## AsKZn (No. 194)
PET-OMat-S (machine-learned potential) results
enthalpy of formation: -0.5 eV per atom

## omega-phase titanium
optB88-vdW results
atomic volume: 17 Å³ per atom
measured: Ti (P63/mmc): volume 17.64 Å³/atom (diffraction)

## L12 CrPd3
rSCAN results
remark: not the ground state
atomic volume: 15 Å³ per atom

## AsCaLaTe (No. 160)
DFT (PBEsol) results
remark: doubtful
static k value: 20

## platinum(IV) sulfide (No. 186)
sX-LDA results
theoretical direct band gap: 1.506 eV

## antiperovskite Cu3NZn
DFT (r2SCAN) results
atomic volume: 12 Å³ per atom

## HfSe6Zr2 (No. 148)
HSE06+D3(BJ) results
atomic volume: 24 Å³ per atom

## CuLiSc2Se4 (No. 121)
hybrid DFT (HSE06) results
theoretical band-gap energy: 2.6 eV

## AgBa2 (No. 139)
hybrid DFT (HSE06) results
theoretical band-gap energy: 0.0 eV

## Al2In3PSb4 (No. 160), +2% biaxial strain in the (0001) plane
DFT (r2SCAN) results
remark: without LO-TO splitting
ω_max(Γ): 413 cm⁻¹

## ordered GeS0.4Se0.6 (No. 139)
DFT (PBEsol) results
lowest zone-center optical phonon frequency (negative if imaginary): -99.46 cm⁻¹

## CoInO4 (No. 14), on the lattice of IrInO4
DFT (PBEsol) results
total magnetic moment per atom: 0.3 μB per atom

## ordered GaP0.125As0.875 (No. 160)
DFT (r2SCAN) results
lowest zone-center optical phonon frequency (negative if imaginary): 33.51 cm⁻¹
average lattice thermal conductivity at 300 K: 32.48 W m-1 K-1
κ_ph(300 K) perpendicular to the c axis: 35.40 W m-1 K-1
κ_L,c(300 K): 26.64 W m-1 K-1
average κ_L at 300 K (isotopically pure): 33.20 W m-1 K-1

## Ba4LiZn (No. 123)
hybrid DFT (HSE06) results
enthalpy of formation: 0.0 eV per atom

## RhSSc (No. 216)
HSE12 results
theoretical band-gap energy: 0.6 eV

## F5PdRb2 (No. 123), +2.4% biaxial strain in the (100) plane, other dimensions held
MS0 results
electronic density of states near the Fermi level (within about 0.2 eV): 0.071 states/eV per atom